Calculated properties

## B₆BrK₃O₁₀ (#160)
PBE0 results
length of lattice vector a: 10.108 Å
lattice constant c: 8.974 Å
measured: a = 10.125, c = 8.869 Å (296 K, diffraction)

## D023 hafnium trialuminide
PBE+D3 results
length of lattice vector a: 3.954 Å
lattice constant c: 16.983 Å
measured: a = 3.988, c = 17.157 Å (diffraction)

## BN (F-43m)
DFT (PBE) results
length of lattice vector a: 3.625 Å
measured: a = 3.615 Å (cubic (fcc))

## α-scandium
PBE0 results
length of lattice vector a: 3.291 Å
lattice constant c: 5.337 Å
measured: a = 3.31, c = 5.28 Å (hexagonal)

## Al₂Mn₃O₁₂Si₃ garnet
HSE06+D3 results
remark: D3 may have made this false
length of lattice vector a: 11.520 Å
measured: a = 11.62 Å (spessartine)

## scheelite-type lead molybdenum oxide
rVV10 results
length of lattice vector a: 5.499 Å
lattice constant c: 12.199 Å
measured: a = 5.421, c = 12.104 Å (scheelite type)

## thulium nickel borocarbide (#139)
r2SCANh results
length of lattice vector a: 3.464 Å
lattice constant c: 10.412 Å
measured: a = 3.494, c = 10.613 Å (298 K)

## scheelite-type strontium molybdate(VI) (#88)
optB86b-vdW results
length of lattice vector a: 5.406 Å
lattice constant c: 11.999 Å
measured: a = 5.371, c = 11.964 Å (tetragonal)

## zinc-blende boron monophosphide
DFT (PBEsol) results
length of lattice vector a: 4.520 Å
measured: a = 4.54 Å (300 K)

## C14 ScFe2 (P63/mmc)
revPBE+D3 results
length of lattice vector a: 4.838 Å
lattice constant c: 7.940 Å
measured: a = 4.953, c = 8.093 Å (C14 MgZn2 type, polycrystal, X-ray diffraction)

## delta-MoN (P63mc)
rVV10 results
length of lattice vector a: 5.806 Å
lattice constant c: 5.714 Å
measured: a = 5.725, c = 5.608 Å (hexagonal, N superlattice)

## Cs2SnI6 (Fm-3m)
vdW-DF3-opt2 results
length of lattice vector a: 11.555 Å
measured: a = 11.642 Å (cubic K2PtCl6 type, 300 K, powder XRD)